Calculated properties

DFT-PBEsol gives Al$_4$BAs$_5$ (space group No. 160) a calculated band gap of 0.2 eV.
DFT-HSE06 gives a (11$\bar{2}$0)-oriented surface of Zr$_2$IrAuSn$_2$ (space group No. 160) (9.0 Å thick film) a calculated band gap of 0.2 eV.
DFT-PBEsol gives a (11$\bar{2}$0)-oriented surface of lanthanum yttriate (space group No. 156) (3.8 Å thick film) a calculated band gap of 2.9 eV.
Experiment gives MgZn2O3 (alloy, P63mc) a band gap of 3.99 eV (film, optical transmission). DFT-PBE predicts that a (100)-oriented surface of MgZn$_2$O$_3$ (space group No. 5) (14.5 Å thick film) has a calculated band gap of 1.7 eV.
DFT-PBE predicts that an ultrathin sheet of zirconium(IV) selenide has a calculated band gap of 0.4 eV.
AM05 predicts that a (11$\bar{2}$0)-oriented surface of cadmium metaarsenate (space group No. 162) (4.9 Å thick film) has a calculated band gap of 2.3 eV.
Measurements on NaNO2 (Imm2) find an optical gap of 3.22 eV (77 K, optical absorption onset). GW (G0W0 from PBE) predicts that NaNO2 (space group Imm2) has a calculated band gap of 6.6 eV.
Measurements on bulk MgAgSb (I-4c2) find a band gap of 0.16 eV (estimate from experiment). DFT-PBEsol gives the (110) surface of MgAgSb (space group F-43m) (9.2 Å film) a calculated band gap of 0.0 eV.